Computed values

Compound & Space group & Case & measured & Method & Remark & Result \\
\hline
Ba$_5$Pt$_2$Sn & #140 & - & - & PBEsol & - & lowest optical phonon at the zone centre (negative if imaginary) 36.57 cm⁻¹ \\
rhombohedral BN & - & - & optical gap = 5.95 eV (3-layer polytype, 8 K, micro-photoluminescence) & non-SCC DFTB+LJ (tight binding) & - & theoretical band gap 3.95 eV \\
MnPtCo$_4$ & #65 & - & - & PBEsol & without LO-TO splitting & highest zone-center phonon 281 cm-1 \\
Ti$_4$IrAl$_5$ & #123 & - & - & MACE-MPA-0 (machine-learned potential) & - & shear modulus (Hill average) 70.84 GPa; Young's modulus (Hill average) 180.9 GPa; elastic constant C11 249.2 GPa; elastic constant C12 53.18 GPa; elastic constant C13 115.3 GPa; elastic constant C33 156.6 GPa \\
HfTa$_2$Cu$_3$Zn$_6$ & #35 & - & - & PET-OMat-S (machine-learned potential) & - & shear modulus (Hill average) 46.67 GPa; Young's modulus (Hill average) 123.2 GPa; Poisson's ratio (Hill average) 0.319; longitudinal speed of sound in a polycrystal 4.124 km/s; transverse speed of sound in a polycrystal 2.124 km/s; elastic Debye temperature 287.0 K \\
PdTeSe & #164 & - & - & rVV10 & - & density of states within about 0.4 eV of the Fermi level 0.498 states/eV per atom; shear modulus (Hill average) 19.58 GPa; Young's modulus (Hill average) 53.02 GPa; elastic constant C11 113.2 GPa; elastic constant C12 49.49 GPa; elastic constant C13 43.58 GPa \\
CuAg & #11 & - & - & MACE-MPA-0 (machine-learned potential) & doubtful & volume 15.1 Å³/atom \\
Y3ScGa4O12 & Pm & - & - & PBEsol & - & electron effective mass 0.49 m_e \\
Si & #12 & (010) biaxial strain, ε = +3.6% & unstrained Si (Fd-3m): electron mass = 0.26 mₑ (a conductivity mass) & PBEsol & doubtful & electron effective mass 0.26 m_e \\
PbZnTe2 & P3m1 & on the lattice of HgZnTe2 & - & HSE06 & - & mean distance to the nearest neighbour 2.726 Å; mean distance from the Pb site to its 4 nearest neighbours 2.954 Å \\
BaSc$_2$Te$_4$O$_{12}$ & #2 & uniaxial strain ∥ [100]: -3.6% & - & LDA & - & theoretical smallest direct gap 3.565 eV \\
Pb$_3$Hg$_2$S$_4$Te & #160 & under 2 GPa & - & PBEsol & - & density of states within about 0.2 eV of the Fermi level 0.104 states/eV per atom \\
SnSiSe & #129 & - & - & PET-OMAD-S (machine-learned potential) & without LO-TO splitting & highest zone-center phonon 284 cm-1 \\
Sc$_4$GeSe$_3$ & #13 & (001) biaxial strain, ε = -3% & - & PET-MAD-S 1.6 (machine-learned potential) & - & energy relative to the unstrained cell 16.47 meV/atom; mean in-plane stress, positive in tension -4.224 GPa \\
Ta$_2$Ru$_4$CoNi & #123 & uniaxial strain ∥ [001]: -1% & - & PBEsol & - & density of states within about 0.2 eV of the Fermi level 1.024 states/eV per atom; uniaxial stress, positive in tension -1.808 GPa \\
TaNbCo$_3$Ni$_3$ & #38 & - & - & LDA (VWN) & - & density of states within about 0.2 eV of the Fermi level 0.830 states/eV per atom; largest spin moment on one atom 0.000 μB \\